Calculations on SiSn [P3m1] with r2SCANh yield a calculated band gap of 1.05 eV. With PBEsol, we obtain for PtIrScAl [F4̄3m, cubic] a volume of 15.3 Å³ per atom. Calculations on ordered Sc₀.₅Al₀.₅YN₂ [I4̄, tetragonal] with MACE-MPA-0 (machine-learned potential) yield a lowest optical phonon at the zone centre (negative if imaginary) of 144.2 cm⁻¹. With PBEsol, we obtain for Ag₅Ni [Cmmm, orthorhombic] a volume of 15.6 Å³ per atom. Calculations on ordered BiSbSTe₁.₅Se₀.₅ [Cm, monoclinic] with LDA (remark: doubtful: it includes the strain energy of another functional's geometry) yield a formation energy of -0.22 eV per atom. With HSE06, we obtain for chalcopyrite AgAlSe2 [I-42d] (+2% uniaxial strain along [001]) a calculated smallest direct gap of 2.310 eV, an energy relative to the unstrained cell of 0.939 meV/atom and a uniaxial stress, positive in tension of 0.644 GPa. In the lab, unstrained AgAlSe2 (I-42d) shows a band gap of 2.7 eV (powder, diffuse reflectance). With optB88-vdW, we obtain for Sc₂CaSe₄ [I422, tetragonal] an electron effective mass of 1.06 electron masses. Calculations on YScIn6 [P4/mmm] with MACE-MPA-0 (machine-learned potential) (remark: without LO-TO splitting) yield a highest zone-center phonon of 163 cm⁻¹. With HSE03, we obtain for TaTiNb4Si4 [P4/m] (+1% biaxial strain in the (001) plane) a volume of 15.7 Å³ per atom. Calculations on RbAsS₂ [Cc, monoclinic] (+1% biaxial strain in the (010) plane) with r2SCAN (remark: without LO-TO splitting) yield a highest zone-center phonon of 437 cm⁻¹. With HSE06, we obtain for Ca3Al2Te6 [R3] a calculated smallest direct gap of 1.528 eV. With PBEsol+DMFT, we obtain for RuAsO₄ [I4₁md, tetragonal] a calculated band gap of 0.00 eV.